Calculated properties

Ti₇In₄ in R3̄m, -0.5% uniaxial strain along [0001] by PBEsol → cell volume per atom 18.5 Å³ per atom
CoRh₂Se₂O₂ in Imma by PET-OMAD-S (machine-learned potential) → cell volume per atom 13.4 Å³ per atom
CsTe in P-62m, at 0.5 GPa by AM05 → cell volume per atom 51.1 Å³ per atom
Cd₅Hg₂Te₇ in R3m by PBEsol → cell volume per atom 34.3 Å³ per atom
TiZrCN in P4/mmm by LDA → cell volume per atom 10.7 Å³ per atom
MgTiO3 in R-3, R-3 order with 62% unlike pairs by r2SCAN → cell volume per atom 10.4 Å³ per atom
Ti4PtCu3 in Pmm2 by r2SCAN → cell volume per atom 14.6 Å³ per atom
Sr₂LuBiO₆ in C2/m, +1.6% biaxial strain in the (010) plane by r2SCAN → cell volume per atom 15.0 Å³ per atom
GaN in R3m by MACE-MPA-0 (machine-learned potential) → cell volume per atom 11.7 Å³ per atom [experiment: GaN (P63mc): volume 11.52 Å³/atom (diffraction)]
Sr2Ge3O8 in C2/m by r2SCAN → cell volume per atom 12.7 Å³ per atom
Hf₃Nb₃Ru₄Ir₂ in P4/mmm by r2SCAN → cell volume per atom 16.5 Å³ per atom
Zr₁₀Cu₄InGa in Cmmm, at 15 GPa by PBEsol → cell volume per atom 16.8 Å³ per atom